Computed values

- Cd2ZnS2Te (P3m1): HSE06 me* 0.14 m_e
- ThCr2Si2-type LaNi2As2, +0.75% biaxial strain in the (001) plane: PET-MAD-S 1.6 (machine-learned potential) cell volume per atom 17.4 Å³ per atom
- LaC2 (Fmmm): HSE06 cell volume per atom 17.0 Å³ per atom [lab value: LaC2 (I4/mmm): volume 16.95 Å³/atom (diffraction)]
- tetragonal AgCuCdSiTe4 (I-4): r2SCAN E_form -0.23 eV per atom
- α-Sn, -0.5% biaxial strain in the (110) plane: GFN1-xTB (tight binding) cell volume per atom 34.2 Å³ per atom [lab value: unstrained Sn (Fd-3m): volume 34.19 Å³/atom (diffraction)]
- tetragonal HfZr2GeO8 (I-42m): r2SCAN+D3(BJ) static relative permittivity 21.9
- Au2AgSb2Sn (P-4m2): PBEsol (remark: without LO-TO splitting) ω_max(Γ) 143 cm⁻¹
- monoclinic Sr2MgTeO6 (C2/m): PBEsol (remark: without LO-TO splitting) ω_max(Γ) 751 cm⁻¹